DFT results

formula	symmetry	case	expt.	theory	remark	result
ordered Cd₀.₂₅Zn₀.₇₅Se	No. 115	-	Cd0.25Zn0.75Se (alloy, F-43m): band gap = 2.46 eV (film, 15 K, photoluminescence)	HSEsol	-	calculated bandgap energy 2.00 eV
CoPt7	Fm-3m	+1% biaxial strain in the (001) plane	-	DFT-LDA	-	volume per atom 14.4 Å^3/atom
NiAs-type MgTe	P63/mmc	+4.5% biaxial strain in the (0001) plane	unstrained MgTe (F-43m): band gap = 3.6 eV	M06-SX	-	calculated bandgap energy 1.44 eV
RbYBiH	No. 160	using the RbInBiH cell parameters	-	GGA-PBEsol	-	second-order elastic constant C33 41.16 GPa; second-order elastic constant C44 12.18 GPa; Poisson's ratio (Voigt–Reuss–Hill average) 0.389; longitudinal acoustic velocity (polycrystalline average) 2.632 km s⁻¹; polycrystalline shear wave velocity 1.121 km s⁻¹; Debye temperature (elastic) 119.7 K
AlSH	No. 1	using the GaSH cell parameters	-	DD-PBE0	-	calculated bandgap energy 3.30 eV
RuCo₂CuAl₄	No. 139	under biaxial strain of +0.75% in the (001) plane	-	r²SCAN	-	strain component in the direction normal to (001) -0.940 %
silver bifluoride	No. 194	+2.4% biaxial strain parallel to (0001), zero out-of-plane strain	-	HSE	-	calculated bandgap energy 3.81 eV
Cs2Li4UO6	P-3m1	-	-	GGA-PBEsol	-	calculated direct band gap 2.210 eV
Sc₅Sb₄Te	No. 71	-	-	MACE-MPA-0 (machine-learned potential)	-	ΔE_f -1.00 eV/atom
Mg₂AlVO₆	No. 146	-	-	HSE	doubtful: it includes the strain energy of another functional's geometry	ΔE_f -2.78 eV/atom
GePt₂S₄Se₂	No. 156	-	-	r2SCAN+rVV10	-	median photon energy of the optical transitions 3.050 eV
RbZnP	P-6m2	-	-	BEEF-vdW	-	lowest ω_opt(Γ) (< 0 if imaginary) 75.98 cm^-1
NiCo₂Ge₂	No. 127	pressurized to 20 GPa	-	r²SCAN	-	lattice constant a 6.474 Å; cell parameter along the c axis 2.618 Å; ρ_calc 9.742 g/cm³; avg. NN distance r_NN 2.299 Å; shortest bond length from Co to its first coordination sphere 2.263 Å; longest Co bond length in the first coordination shell 2.818 Å
Ge₃SSe₅	No. 157	using the Pt₃SSe₅ cell parameters	-	r2SCAN+D3(BJ)	-	density of states within about 0.2 eV of the Fermi energy 0.217 states/eV per atom; G_VRH 18.72 GPa; E_Hill 50.83 GPa; second-order elastic constant C11 117.4 GPa; second-order elastic constant C12 48.41 GPa; second-order elastic constant C13 54.79 GPa
B2 NiMn	Pm-3m	+1% biaxial strain in the (001) plane, other dimensions held	-	PBEsol+DMFT	-	largest paramagnetic-state d-shell local moment at long times 3.570 μB; maximum equal-time d-shell moment 3.715 μB
gamma-MgH2	Pbcn	-	-	r²SCAN	-	hole effective mass (harmonic mean over directions) 1.167 m_0; G_VRH 37.04 GPa; E_Hill 89.76 GPa; Poisson's ratio (Voigt–Reuss–Hill average) 0.212; longitudinal acoustic velocity (polycrystalline average) 8.254 km s⁻¹; polycrystalline shear wave velocity 4.992 km s⁻¹
Sc₃CoRh₂Pt₆	No. 12	under biaxial strain of -1.2% in the (001) plane	-	HSE	-	calculated bandgap energy 0.00 eV
rhombohedral graphite (C)	R-3m	+2.4% uniaxial strain along [1-100]	C (diamond, Fd-3m): band gap = 5.45 eV (undoped)	rev-vdW-DF2	-	calculated bandgap energy 0.00 eV
HfZrMoTiO₈	No. 16	-0.8% uniaxial strain parallel to [010]	-	sX-LDA	-	total magnetic moment per atom 0.17 μB per atom
MgCrRh₄Ga₂	No. 123	-	-	r2SCAN+rVV10	-	density of states within about 0.4 eV of the Fermi energy 0.381 states/eV per atom; largest on-site spin moment 2.760 μB
TiNb₂Ru₄Al	No. 166	under biaxial strain of -2% in the (0001) plane	-	GGA-PBEsol	-	volume per atom 14.3 Å^3/atom
HfFe₂In	No. 123	-	-	GGA-PBEsol	-	density of states within about 0.2 eV of the Fermi energy 1.019 states/eV per atom; mean carrier speed at the Fermi energy 1.699 10⁵ m/s; spin polarization ratio near the Fermi energy -78.03 %; largest on-site spin moment 0.638 μB; K_u 0.281 MJ/m³; m_L (most magnetic element) 0.030 μB
Ta₂Co	No. 140	+0.8% uniaxial strain parallel to [001]	unstrained Ta2Co (I4/mcm): volume = 15.49 Å³/atom (diffraction)	EAM (force field)	-	volume per atom 15.8 Å^3/atom
La₂NiAlO₆	No. 148	ferromagnetic order	-	GGA-PBEsol	-	volume per atom 10.9 Å^3/atom